DFT results

When Ga₅N₂PAs₂ (space group #8) is calculated with PET-OMat-S (machine-learned potential), the Debye temperature (elastic) is 406.0 K.
We ran r2SCAN+D3(BJ) on α-Bi₂SeO₅ and found that its lowest q = 0 optical phonon frequency ν_opt (minus sign if imaginary) is 16.20 1/cm.
We ran PET-OMAD-S (machine-learned potential) on In₂AlSb₃ (space group #36) and found that its mean phonon thermal conductivity κ_ph at a temperature of 300 K is 6.633 W/(m K) and its mean κ_lat of the monoisotopic crystal at T = 300 K is 6.658 W/(m K).
We ran rMGGAC on Mg₂HgZn₂Te₅ (space group #160) and found that its computed band gap is 1.93 eV.
When Pd₂NiSn (space group #225) (lattice fixed to that of Pd₂AgSn) is calculated with r2SCAN+rVV10, the density of states within about 0.2 eV of the Fermi energy is 0.757 states/eV per atom, the ⟨v_F⟩ is 4.544 10⁵ m/s, the electron spin polarization in an energy window around E_F is -41.66 % and the largest local magnetic moment (spin contribution) is 0.551 μB.
When Bi₁₂SnO₂₀ (space group #197) (uniaxially strained by -3.6% along [111], zero transverse strain) is calculated with DFT-PBEsol (remark: without LO-TO splitting), the ω_max(Γ) is 631 1/cm.
We ran DFT-PBEsol on rock-salt SnTe (space group Fm-3m) and found that its bulk modulus B is 47 GPa. When SnTe (Fm-3m) is measured, the bulk modulus is 42 GPa (rock-salt).
We ran LMBJ on LiZrRhGe (space group #216) and found that its computed band gap is 1.58 eV.
We ran r2SCAN+SOC on LaAgSi (space group #109) (lattice fixed to that of LaZnSi) and found that its density of states within about 0.2 eV of the Fermi energy is 0.652 states/eV per atom.
When LaTaO4 (space group Cmc21) is calculated with DFT (r2SCAN), the lowest q = 0 optical phonon frequency ν_opt (minus sign if imaginary) is 54.45 1/cm, the mean clamped-ion dielectric constant is 4.692 and the n_∞ (orientational average) is 2.166. As measured, LaTaO4 (monoclinic P21/c) has an electronic permittivity of 4.63 (ceramic, 300 K, infrared reflectivity fit).
We ran rev-vdW-DF2 on Hf₂ZnCd (space group #123) (lattice fixed to that of Hf₂ZnIn) and found that its density of states within about 0.2 eV of the Fermi energy is 0.942 states/eV per atom and its ⟨v_F⟩ is 3.765 10⁵ m/s.
When Ti₂S (space group #194) is calculated with DFT (LDA), the formation energy is -1.18 eV per atom.
When OsSbS (space group #14) is calculated with DFT-PBEsol, the bulk modulus B is 167 GPa.
When Ta₃Pd₂ (space group #139) is calculated with revTPSS, the density of states within about 0.2 eV of the Fermi energy is 0.679 states/eV per atom.
When InAl3N3As (space group Pm) is calculated with SevenNet-0 (machine-learned potential), the formation energy is -0.65 eV per atom.
When LaAgHgGa₂ (space group #22) is calculated with DFT-PBEsol, the mean atomic volume is 21.0 Å3/atom.
We ran GFN1-xTB (tight binding) on GeSi₇ (space group #215) (uniaxial [111] strain of +2.4%) and found that its strain energy per atom is 5.270 meV per atom and its longitudinal stress in uniaxial tension (+) or compression (−) is 3.140 GPa.
We ran hybrid DFT (HSE06) on Mg₂SSe (space group #166) ((0001) in-plane biaxial strain of +0.5%) and found that its mean atomic volume is 19.0 Å3/atom.
When Sr₄ZnCdP₂As₂ (space group #6) is calculated with hybrid DFT (HSE06) (remark: doubtful: the cell and its end members may not have kept one structure), the ΔH_mix relative to Sr₂ZnPAs (P21/m) and Sr₂CdPAs (P21/m) is 12.00 meV per atom.
We ran DFT-PBEsol on CaCdSn₂P₄ (space group #82) and found that its elastic stiffness c13 is 49.56 GPa, its elastic stiffness c33 is 60.19 GPa, its elastic stiffness c44 is 21.98 GPa, its Hill-averaged Poisson ratio is 0.374, its speed of sound (longitudinal, polycrystalline) is 4.396 km/s and its transverse sound velocity v_t of the polycrystalline aggregate is 1.972 km/s.
When Hf₂ZrRh (space group #123) (uniaxial [110] strain of -0.8%) is calculated with HSEsol+SOC, the mean atomic volume is 19.2 Å3/atom.
When GaAlBAs₃ (space group #156) ((0001) in-plane biaxial strain of +3%) is calculated with DFT-PBEsol, the mean atomic volume is 20.6 Å3/atom.
We ran hybrid DFT (HSE06) on Cd₂STe (space group #156) and found that its computed band gap is 0.89 eV.
When Hf2WPd (space group P4/mmm) (+1.5% uniaxial strain along [110]) is calculated with DFT (r2SCAN), the mean atomic volume is 18.2 Å3/atom.
We ran DFT-PBEsol on NbRuSi (space group #187) ((10-10) in-plane biaxial strain of +3%) and found that its mean atomic volume is 15.1 Å3/atom.
When In₂Al₄Se₃S₃ (space group #8) is calculated with HSE06+D3(BJ), the mean atomic volume is 23.8 Å3/atom.
We ran DFT (r2SCAN) on Pb₄GeTe₅ (space group #71) (remark: doubtful) and found that its harmonic average of the effective mass of holes over crystal directions is 0.111 mₑ.
When InTaSe₄ (space group #13) (uniaxial [100] strain of +2%) is calculated with DFT-PBEsol, the density of states within about 0.4 eV of the Fermi energy is 0.225 states/eV per atom, the strain energy per atom is 1.265 meV per atom and the longitudinal stress in uniaxial tension (+) or compression (−) is 0.882 GPa.
When Pd₂Cu₂Zn (space group #139) (lattice fixed to that of Pd₂Au₂Zn) is calculated with WC, the computed band gap is 0.00 eV.
When MoFe₂ScN (space group #123) is calculated with TM, the net spin moment is 0.00 μB/atom.
When Nb₂Mo₂CN₂ (space group #44) is calculated with vdW-DF2, the computed band gap is 0.00 eV.
We ran HSEsol on SrCaPt₂Ga (space group #44) (-1.5% biaxial strain parallel to (010), zero out-of-plane strain) and found that its computed band gap is 0.00 eV.